Compound, Symmetry, Case, Functional, Remark, Result, measured
TaTiAu8, "Cmmm, orthorhombic", -, PET-OMAD-S (machine-learned potential), without LO-TO splitting, maximum zone-center phonon frequency (no LO-TO splitting) 235 cm-1, -
CdSc2ZrO, "P4/mmm, tetragonal", lattice parameters set to MgSc2ZrO values, HISS, without LO-TO splitting, maximum zone-center phonon frequency (no LO-TO splitting) 460 cm-1, -
Al4SbPBi2, I-4, -, r²SCAN, -, D_calc 5.013 g/cm³; average nearest-neighbor distance ⟨dNN⟩ 2.526 Å; unit-cell parameter a 6.093 Å; cell length c 12.11 Å; mean bond length between the Al site and its 4 nearest neighbours 2.639 Å, -
Na2HOBr, P21/m, -, PBEsol+D3, -, electron effective mass m* 0.34 m0, -
TiNi4Ga, Cmmm, on the lattice of ScNi4Ga, HSEsol, -, calculated energy gap 0.00 eV, -
Ti6Zn2C, "P4/mmm, tetragonal", -, HSE06, -, K0 139 GPa, -
NaLiCs2S2, "C2/m, monoclinic", -, LDA, -, direction-averaged hole mass mh (harmonic mean) 0.986 m0, -
SrYAu2Zn2, "C2/m, monoclinic", -, PBEsol, -, cell volume per atom 22.2 A^3/atom, -
SnSb2Te4, "R-3m, rhombohedral", -0.5% uniaxial deformation along [1-100], r2SCAN+rVV10, -, unit-cell parameter a 4.318 Å; cell length c 42.23 Å; D_calc 6.356 g/cm³; average nearest-neighbor distance ⟨dNN⟩ 3.050 Å; shortest Sn–neighbor distance in the first coordination shell 3.124 Å; longest Sn bond length in the first coordination shell 3.127 Å, "unstrained SnSb2Te4 (R-3m): a = 4.298 Å (300 K, hexagonal setting, synchrotron powder XRD); unstrained SnSb2Te4 (trigonal, R-3m): density = 6.493 g/cm³ (calculated from lattice parameters)"
SrRhO6I, "P312, trigonal", -, PBEsol, -, lowest Γ-point phonon frequency excluding acoustic modes (imaginary reported as negative) 126.0 cm-1; average electronic part of the relative permittivity 5.729; mean long-wavelength refractive index 2.393; linear birefringence (e-ray index minus o-ray index) -0.787, -
Cu2GaScS4, "I-42m, tetragonal", -, r²SCAN, -, static dielectric constant κ 10.3, -
Ba2LaRuO6, R-3, +1% uniaxial strain along [0001], r2SCAN+SOC, not the ground state, net spin moment 0.30 Bohr magnetons per atom, -
YZrAl4, "F-43m, cubic", -, PBEsol, -, cell volume per atom 18.5 A^3/atom, -
Sr2Hf3S8, "C2/m, monoclinic", -, PBEsol, -, Hill shear modulus 20.07 GPa; Young's modulus E in the Hill approximation 53.70 GPa; Poisson's ratio (Voigt–Reuss–Hill average) 0.338; polycrystalline longitudinal elastic wave velocity vl 4.057 km/s; transverse wave speed cT in a polycrystalline solid 2.006 km/s, -
Sr2ScO3Cl, "P4/nmm, tetragonal", +3% uniaxial deformation along [110], SevenNet-l3i5+D3(BJ) (machine-learned potential), -, E_strained − E_unstrained 6.741 meV/atom; applied uniaxial stress (σ > 0 for tension) 4.267 GPa, -
K3Cu3Sb2, R-3m, -, PBEsol, -, E_form -0.18 eV/atom, -